K₄Au₄SnGe in C2, #5; PET-MAD-S 1.6 (machine-learned potential) (remark: without LO-TO splitting); highest optical phonon frequency at Γ 167 cm-1
CdSn₄Se₅ in I4/mmm, #139; DFT (PBEsol) (remark: without LO-TO splitting); highest optical phonon frequency at Γ 157 cm-1
ZrNiSi₃ in Cmmm, #65; DFT (PBEsol) (remark: without LO-TO splitting); highest optical phonon frequency at Γ 513 cm-1
TaRh2Co in Ama2; HSE06 hybrid DFT (remark: without LO-TO splitting); highest optical phonon frequency at Γ 277 cm-1
Zn₆S₃SeTe₂ in Cm, #8; PET-MAD-S 1.6 (machine-learned potential) (remark: without LO-TO splitting); highest optical phonon frequency at Γ 297 cm-1
ScBiGa₂O₆ in P3̄, #147; MACE-MPA-0 (machine-learned potential) (remark: without LO-TO splitting); highest optical phonon frequency at Γ 653 cm-1
Hg2PoTe in P4/mmm, +2% uniaxial strain along [110]; r2SCAN meta-GGA (remark: without LO-TO splitting); highest optical phonon frequency at Γ 112 cm-1
In2H2FBr3 in P3m1; PET-MAD-S 1.6+D3(BJ) (machine-learned potential) (remark: without LO-TO splitting); highest optical phonon frequency at Γ 934 cm-1
chloranil (C₆Cl₄O₂); r2SCAN+D3(BJ) (remark: without LO-TO splitting); highest optical phonon frequency at Γ 1714 cm-1; vs lab value: highest zone-centre phonon = 1690 cm⁻¹ (powder, FTIR absorption)
SrFe2Ga5 in Immm; DFT (PBEsol) (remark: without LO-TO splitting); highest optical phonon frequency at Γ 324 cm-1
C34H24Te2 in C2/c; rVV10 (remark: without LO-TO splitting); highest optical phonon frequency at Γ 3118 cm-1
Hf4Zn2Sn5 in P2/m; SevenNet-l3i5 (machine-learned potential) (remark: without LO-TO splitting); highest optical phonon frequency at Γ 227 cm-1
VCu₃ in Fm3̄m, #225; DFT (PBEsol) (remark: without LO-TO splitting); highest optical phonon frequency at Γ 264 cm-1
2H-SiC in P63mc, started as wurtzite; DFT (PBEsol) (remark: without LO-TO splitting); highest optical phonon frequency at Γ 826 cm-1; vs lab value: SiC (3C (zinc blende), F-43m): highest zone-centre phonon = 797.5 cm⁻¹ (292 K, FTIR reflectance)
MgAu₅Zn₂ in I4/mmm, #139; PET-MAD-S 1.6 (machine-learned potential) (remark: without LO-TO splitting); highest optical phonon frequency at Γ 215 cm-1
LuGe₃ in Cmcm, #63; DFT (PBEsol) (remark: without LO-TO splitting); highest optical phonon frequency at Γ 242 cm-1
C₁₂H₁₆Cl₄N₂O₆Pt in P1̄, #2, pressure: 2 GPa; rVV10 (remark: without LO-TO splitting); highest optical phonon frequency at Γ 3500 cm-1
Na₆CdSn₂ in C2/m, #12; MACE-MPA-0 (machine-learned potential) (remark: without LO-TO splitting); highest optical phonon frequency at Γ 172 cm-1
Ta₅Os in P4/mmm, #123; MACE-MPA-0 (machine-learned potential) (remark: without LO-TO splitting); highest optical phonon frequency at Γ 176 cm-1
LiHg2TlTe4 in I-42m; r2SCAN meta-GGA (remark: without LO-TO splitting); highest optical phonon frequency at Γ 318 cm-1
YScTe in P4/nmm; SG4 (remark: without LO-TO splitting); highest optical phonon frequency at Γ 275 cm-1
Cu₃AuS₂ in R32, #155; r2SCAN meta-GGA (remark: without LO-TO splitting); highest optical phonon frequency at Γ 396 cm-1
Cr4Co2CAs in P-3m1; PET-OMat-S (machine-learned potential) (remark: without LO-TO splitting); highest optical phonon frequency at Γ 714 cm-1
ScLiAlSn in Pmmm; DFT (PBEsol) (remark: without LO-TO splitting); highest optical phonon frequency at Γ 369 cm-1
Co6PtNi in Pmm2; EAM (force field) (remark: without LO-TO splitting); highest optical phonon frequency at Γ 313 cm-1
Na3Mg4Y in P4/mmm; DFT (PBEsol) (remark: without LO-TO splitting); highest optical phonon frequency at Γ 194 cm-1
LiRhNiGa in F4̄3m, #216; DFT-LDA (remark: without LO-TO splitting); highest optical phonon frequency at Γ 474 cm-1
C₇H₁₀N₂O₂ in P1̄, #2, pressure: 2 GPa; r2SCAN+D3(BJ) (remark: without LO-TO splitting); highest optical phonon frequency at Γ 3248 cm-1
ZnHg₄S₂Se₃ in Imm2, #44; PET-MAD-S 1.6 (machine-learned potential) (remark: without LO-TO splitting); highest optical phonon frequency at Γ 248 cm-1
NiCo2Pd in P3m1; DFT (PBEsol) (remark: without LO-TO splitting); highest optical phonon frequency at Γ 312 cm-1
Ta₄Co₇Ag in R3̄m, #166; MACE-MPA-0 (machine-learned potential) (remark: without LO-TO splitting); highest optical phonon frequency at Γ 334 cm-1
LaAu₄Ag in F4̄3m, #216; PET-OMat-S (machine-learned potential) (remark: without LO-TO splitting); highest optical phonon frequency at Γ 198 cm-1